CdZn5Se6 [P3m1]; PET-OMAD-S (machine-learned potential); V/N 23.3 Å^3/atom
tetragonal WSi2 [I4/mmm], (001) biaxial strain, ε = -0.5%; GGA-PBEsol; ε_⊥ (normal to the (001) plane) 0.190 %
tetragonal SnZnO2 [P4mm]; r²SCAN+D3(BJ); V/N 16.8 Å^3/atom
ZrTi2VSi4 [Pmmm]; PET-OMAD-S (machine-learned potential); V/N 14.6 Å^3/atom
monoclinic Hf2PtNiSi2 [P21/m]; MACE-MPA-0 (machine-learned potential); lowest ω_opt(Γ) (< 0 if imaginary) 82.81 cm-1
trigonal ZrTiVN3 [P3m1]; DFT-LDA; electronic density of states near the Fermi level (within about 0.2 eV) 0.512 states/eV per atom
wurtzite MgTe [P63mc], uniaxial ε_[1-100] = +3%, ε_⊥ = 0; HSE06@PBE; calculated smallest direct gap 3.079 eV [measured: unstrained MgTe (β, wurtzite, P63mc): band gap 3.49 eV (direct)]
LiMg2Cd3O8 [R3m], on the lattice of LiMg2Mn3O8; GGA-PBEsol; ⟨d_NN⟩ 1.855 Å; mean distance between the cadmium site and the 6 closest atoms 2.085 Å
trigonal In4TeSeS2 [P3m1]; SevenNet-l3i5+D3(BJ) (machine-learned potential); V/N 29.7 Å^3/atom
monoclinic InAu7O4 [C2/m]; GGA-PBEsol; formation energy 0.03 eV per atom
NbPtSSe3 [P3m1]; GGA-PBE; calculated E_gap 0.00 eV
trigonal InAl2P3 [P3m1]; GGA-PBEsol; harmonic average of the effective mass of holes over crystal directions 0.297 m0
rhombohedral Mn3SbO4F3 [R3]; PBE+U; largest local magnetic moment (spin contribution) 4.620 Bohr magnetons
monoclinic ordered InSe0.5S0.5 [Pm], +2.4% biaxial strain parallel to (001), zero out-of-plane strain; PBE+D3(BJ); ⟨d_NN⟩ 2.608 Å; shortest S–X distance (X in the first shell) 2.562 Å; d_max from S to its first coordination shell 2.581 Å
tetragonal perovskite BaTiO3, applied [110]–[001] shear of +3.6%; GGA-PBEsol (remark: without LO-TO splitting); highest-frequency Γ mode without LO–TO splitting 543 cm-1 [measured: unstrained BaTiO3 (tetragonal perovskite, P4mm): highest zone-centre phonon 520 cm⁻¹ (powder, 300 K, Raman spectroscopy)]
tetragonal Ti2CuAl [P4/mmm], (001) biaxial strain, ε = +1%; GGA-PBE; electronic density of states near the Fermi level (within about 0.2 eV) 1.008 states/eV per atom
hexagonal NbW3Se8 [P-6m2]; DFT-LDA (remark: doubtful: it includes the strain energy of another functional's geometry); formation energy -0.65 eV per atom
Mo7CrN8 [P3m1], +3.6% biaxial strain in the (0001) plane; BLYP; strain energy E_s 35.39 meV/atom; mean in-plane stress (negative in compression) 13.84 GPa
orthorhombic PbCP2H5I3 [Amm2]; PBE+D3(BJ); calculated smallest direct gap 1.401 eV
hexagonal ordered In0.25Ga0.75N [P-6m2], using the InAl3N4 cell parameters; GGA-PBE; harmonic average of the effective mass of holes over crystal directions 0.613 m0
NiCu [P4/mmm], on the lattice of AuCu; GGA-PBE; incompressibility 25 GPa
tetragonal Ba2CeMoS6 [P4/mmm]; GGA-PBEsol; formation energy -1.42 eV per atom
orthorhombic MnCoPtNi [Pmmm]; PET-OMat-S (machine-learned potential) (remark: without LO-TO splitting); highest-frequency Γ mode without LO–TO splitting 243 cm-1
trigonal ordered Hf0.25Zr0.75Se2 [P-3m1], (0001) biaxial strain, ε = +0.8%; PBE+D3(BJ); strain energy E_s 1.291 meV/atom; mean in-plane stress (negative in compression) 1.049 GPa
rhombohedral PdCoOS [R3m]; GGA-PBE; V/N 13.2 Å^3/atom
monoclinic ordered Ga1.5Al0.5O3 [Cm], pressure: 8 GPa; GGA-PBE; lattice constant a 12.12 Å; unit cell dimension b 3.018 Å; c-axis length 5.756 Å; mass density 5.388 g/cm3; ⟨d_NN⟩ 1.831 Å; shortest Al–X distance (X in the first shell) 1.772 Å
Ag3AsSe3 [R3c]; mBJ; harmonic average of the effective mass of holes over crystal directions 0.382 m0
CrFeBr6, 2D sheet, biaxial strain ε_∥ = +0.8%; rSCAN (remark: not the ground state); total magnetic moment per atom 1.00 μB/atom
tetragonal BaSrHfPbO6 [P42/mmc]; MACE-MPA-0 (machine-learned potential); polycrystalline shear modulus in the Voigt-Reuss-Hill approximation 75.19 GPa; polycrystalline Young's modulus (Hill) 190.3 GPa; elastic stiffness coefficient c11 233.2 GPa; elastic stiffness coefficient c12 96.86 GPa; elastic stiffness coefficient c13 73.98 GPa; elastic stiffness coefficient c33 262.7 GPa
GeSe2 [Ibam], on the lattice of SiSe2; r²SCAN+rVV10; CBM effective mass 0.44 m0
elpasolite (K2NaAlF6), (111) biaxial strain, ε = -2%; GGA-PBEsol (remark: doubtful); harmonic average of the effective mass of holes over crystal directions 3.513 m0
Li4NH [I41/a]; PBE+D3; V/N 9.4 Å^3/atom [measured: volume 9.79 Å³/atom (293 K, diffraction)]